Calculated properties

formula & space group & case & expt. & method & volume per atom [Å³/atom] \\
\hline
SnSi5C2Ge4 & Pm & - & - & optB88-vdW & 18.9 \\
GaIn₂Sb₂P & Cm, monoclinic & - & - & revPBE+D3(BJ) & 29.2 \\
BaPbZr2O6 & Pmm2 & - & - & PBE & 15.1 \\
Al₅Cu₃Pt₂ & P4/mmm, tetragonal & -0.75% biaxial strain in the (001) plane & - & PET-OMat-S (machine-learned potential) & 13.9 \\
NiPdGeSi & Pmc2₁, orthorhombic & +1% biaxial strain in the (001) plane & - & PET-MAD-S 1.6 (machine-learned potential) & 14.2 \\
Ge₄SSeTe₂ & Pmm2, orthorhombic & - & - & PET-MAD-S 1.6 (machine-learned potential) & 25.0 \\
Sn₂CdMgO₄ & P3m1, trigonal & - & - & SevenNet-0 (machine-learned potential) & 17.1 \\
ordered Hf₀.₇₅Zr₀.₂₅O₂ & P4̄2m, tetragonal & +1% uniaxial strain along [001] & - & PET-MAD-S 1.6 (machine-learned potential) & 11.2 \\
ordered W₀.₇₅Mo₀.₂₅Se₂ & Imm2, orthorhombic & -1.6% biaxial strain in the (010) plane & - & PBE+D3(BJ) & 19.3 \\
MoW₃Ge₃Si₅ & P4mm, tetragonal & - & - & PBEsol & 13.9 \\
OsMoTa₂ & Fm3̄m, cubic & - & - & PBE & 16.4 \\
PtNi3Ge4 & Pm & - & - & PBE & 14.5 \\
Ti2Cl3I3 & Pm & - & - & vdW-DF-cx & 30.0 \\
InAlO3 & R32 & R32 order with 88% unlike pairs & - & SevenNet-0+D3(BJ) (machine-learned potential) & 10.7 \\
HfTi4N5 & Immm & at 8 GPa & - & PBE & 9.8 \\
NbP (niobium phosphide) & P6₃/mmc, hexagonal & - & - & PET-OMAD-S (machine-learned potential) & 15.6 \\
FeCoPtNi & Pmmm & -1.6% biaxial strain in the (001) plane & - & PW91 & 12.3 \\
CdSe (cadmium selenide) & P6₃/mmc, hexagonal & - & CdSe (P63mc): volume 28.05 Å³/atom (diffraction) & r2SCAN+D4 & 23.1 \\
FePtPdNi & Pmmm & -3.6% biaxial strain in the (001) plane & - & EAM (force field) & 12.5 \\
NbLi₃S₄ & P4̄3m, cubic & - & - & PBE & 28.5 \\
TiSnSr₂O₆ & Fm3̄m, cubic & at 5 GPa & - & PBEsol & 12.3 \\
In5N2P3 & Cm & -3% biaxial strain in the (11-20) plane & - & r2SCAN & 20.7 \\
orthorhombic cesium lead bromide & - & - & volume 39.83 Å³/atom (diffraction) & LAK & 38.7 \\
InScYN₃ & C2/m, monoclinic & at 4 GPa & - & PET-MAD-S 1.6 (machine-learned potential) & 12.7 \\
Cd₄CaBaSb₄ & P2/m, monoclinic & - & - & PBE & 31.5 \\
BiTl₃F₆ & Fm3̄m, cubic & - & - & PBE & 23.6 \\
Cr₂Ti₂CaO₉ & Pmmn, orthorhombic & - & - & PBE+U & 12.8 \\
cubic perovskite calcium stannate & - & - & volume 10.97 Å³/atom (diffraction) & PBEsol & 13.5 \\
TiCo & P-6m2 & - & - & LDA & 12.5 \\
Cu₅Ni & P4/mmm, tetragonal & - & - & PBEsol & 11.1 \\
ordered Ga₀.₆₂₅Al₀.₃₇₅N & Cm, monoclinic & Cm order with 50% unlike pairs & - & PBEsol & 11.0 \\
TiZnTl₂S₄ & C2/m, monoclinic & - & - & PBE & 22.3 \\